compound & space group & system & theory & remark & result & experiment \\
\hline
Mn8N & Fm-3m & - & DFT-PBEsol & doubtful & c$_{44}$ 183.4 GPa; largest on-site spin moment 2.060 μB; polycrystalline Poisson's ratio ν (Hill average) 0.257; polycrystalline longitudinal elastic wave velocity v$_l$ 7.069 km/s; transverse sound velocity v$_t$ of the polycrystalline aggregate 4.043 km/s; Debye temperature Θ$_D$ from the average sound velocity 619.0 K & - \\
ScY$_3$O$_6$ & R-3, no. 148 & Zn incorporated on the Sc sublattice (site 1 of 2), 1-in-4 replacement & r²SCAN+D3(BJ) & - & total magnetization of the cell 1 μB; largest on-site spin moment 0.136 μB & - \\
Zn$_3$LiCo$_8$Ge$_4$ & I4/mmm, no. 139 & - & BEEF-vdW & doubtful: it includes the strain energy of another functional's geometry & ΔE$_{mix}$ vs. P4/mmm Co$_2$ZnGe and P4/mmm Co$_2$LiGe -25.20 meV atom⁻¹ & - \\
Al$_3$Ir & P6$_3$/mmc, no. 194 & - & LAK & - & DOS near E$_F$ (about ±0.4 eV) 0.192 states/eV per atom & - \\
Nb2W & I4/mmm & (001) surface, 4.9 Å film & hybrid DFT (HSE06) & doubtful: it includes the strain energy of another functional's geometry & surface energy per unit area 2.64 J m⁻² & - \\
Sc10In3Sb3 & P-62m & neutral Sb vacancy, 32-atom cell & hybrid DFT (HSE06) & - & DOS near E$_F$ (about ±0.4 eV) 0.540 states/eV per atom & - \\
ZnPdRhY(110) surface & F-43m, no. 216 & 9.1 Å thick & r²SCAN+D3(BJ)-ATM & - & surface energy per unit area 1.32 J m⁻² & - \\
GaCuSTe(010) surface & Cc, no. 9 & 8.0 Å thick & MACE-MPA-0 (machine-learned potential) & - & surface energy per unit area 0.27 J m⁻² & - \\
Sn$_4$Pt$_3$ & C2/m, no. 12 & - & r²SCAN+SOC & doubtful: it includes the strain energy of another functional's geometry & formation energy -0.44 eV atom⁻¹ & - \\
AlCr$_4$Te$_8$(001) surface & F-43m, no. 216 & 16.6 Å thick & HISS & - & calculated energy band gap 0.00 eV & - \\
Sn$_2$GeSe$_3$(11-20) surface & P3m1, no. 156 & 4.1 Å thick & DFT (r2SCAN) & - & electron affinity 3.68 eV & - \\
Al$_6$Cu$_3$Mn(11-20) surface & P3m1, no. 156 & 8.2 Å thick & HSE12s & doubtful: it includes the strain energy of another functional's geometry & surface energy per unit area 0.91 J m⁻² & - \\
W$_2$SSe$_3$ & Pmm2, no. 25 & P incorporated on the Se sublattice (site 1 of 3), 1-in-12 replacement & HSE06+D3(BJ) & - & calculated widest band gap in the vicinity of the Fermi level 0.702 eV; calculated energy gap between occupied and unoccupied states 0.000 eV & - \\
strontium tellurate (SrTeO$_4$) & P2/c, no. 13 & - & DFT (r2SCAN) & - & average volume per atom 14.6 Å³/atom & SrTeO4 (Pbcn): volume 15.40 Å³/atom (295 K, diffraction) \\
W3MoCr2 & P4/mmm & (110) surface, 4.3 Å film & r²SCAN+rVV10 & - & work function φ 4.73 eV & - \\
Sc3Au2Cu & P4/mmm & - & DFT-PBEsol & - & formation energy -0.64 eV atom⁻¹ & - \\
Ca4Mg2As2BiSb & Cm & - & PET-OMAD-S+D3(BJ) (machine-learned potential) & - & average volume per atom 26.0 Å³/atom & - \\
PtTa & P4/mmm, no. 123 & - & r²SCAN+SOC & - & average volume per atom 16.1 Å³/atom & - \\
Al$_2$Ga$_3$InP$_6$ & C2, no. 5 & - & DFT-PBEsol & - & formation energy -0.42 eV atom⁻¹ & - \\
La$_4$Si$_2$Sb & I-42d, no. 122 & Bi incorporated on the Si sublattice, 1-in-8 replacement & DFT (LDA) & - & DOS near E$_F$ (about ±0.4 eV) 0.784 states/eV per atom & - \\
Ti3AgCu4 & Pmm2 & neutral Ti vacancy (next to 8 Cu and 4 Ti), 32-atom cell, from the pure elements & hybrid DFT (HSE06) & doubtful: it includes the strain energy of another functional's geometry & formation energy 1.50 eV & - \\
Li5NBr2 & Immm & neutral Br-on-N antisite, 40-atom cell, from the pure elements & hybrid DFT (HSE06) & doubtful: it includes the strain energy of another functional's geometry & formation energy 2.21 eV & - \\
In$_2$Ba$_3$O$_5$Cl$_2$ & I4/mmm, no. 139 & neutral Cl vacancy, 24 atoms/cell & hybrid DFT (HSE06) & - & calculated widest band gap in the vicinity of the Fermi level 1.526 eV; calculated energy gap between occupied and unoccupied states 0.000 eV & - \\
K3TiTa2O9 & No. 164 & - & DFT (r2SCAN) & - & unit cell dimension a 5.616 angstrom; c lattice constant 6.880 angstrom & - \\
CuScRa$_2$O$_4$ & P4/mmm, no. 123 & Mn incorporated on the Sc sublattice, 1-in-4 replacement & DFT (r2SCAN) & - & unit cell dimension a 4.141 angstrom; c lattice constant 8.093 angstrom; ⟨d⟩ from the doped site to its 6 NNs 2.104 angstrom; per-atom volume change ΔV/V$_0$ -1.480 % & - \\
Bi$_2$O$_2$BrI & - & neutral I-on-Br antisite in a sheet, supercell size: 24 atoms, reference: pure elements & DFT-PBEsol & - & formation energy 0.37 eV & - \\
RhPtSi & F-43m & Al substituting for Pt, 1 in 8 & DFT (LDA) & - & DOS near E$_F$ (about ±0.4 eV) 0.246 states/eV per atom & - \\
Fe$_2$S$_3$N & Pm, no. 6 & - & MACE-MPA-0 (machine-learned potential) & - & K$_0$ 165 GPa & - \\
Bi$_2$SnIn$_2$ & C2/m, no. 12 & Cd incorporated on the In sublattice (2-fold site), 1-in-12 replacement & DFT-PBEsol & doubtful & DOS near E$_F$ (about ±0.4 eV) 0.452 states/eV per atom & - \\
Si$_5$Ge$_4$Sn & C2, no. 5 & neutral Sn vacancy, supercell size: 40 atoms, reference: pure elements & hybrid DFT (HSE06) & doubtful: it includes the strain energy of another functional's geometry & formation energy 3.94 eV & - \\
perovskite TiYO$_3$ & Pnma, no. 62 & P incorporated on the O sublattice (5-fold site), 1-in-24 replacement & DFT (r2SCAN) & - & total magnetization of the cell 7 μB; largest on-site spin moment 0.727 μB & - \\
CrKCs$_2$Br$_6$(110) surface & Fm-3m, no. 225 & 15.7 Å thick & DFT (r2SCAN) & - & electron affinity 4.21 eV & - \\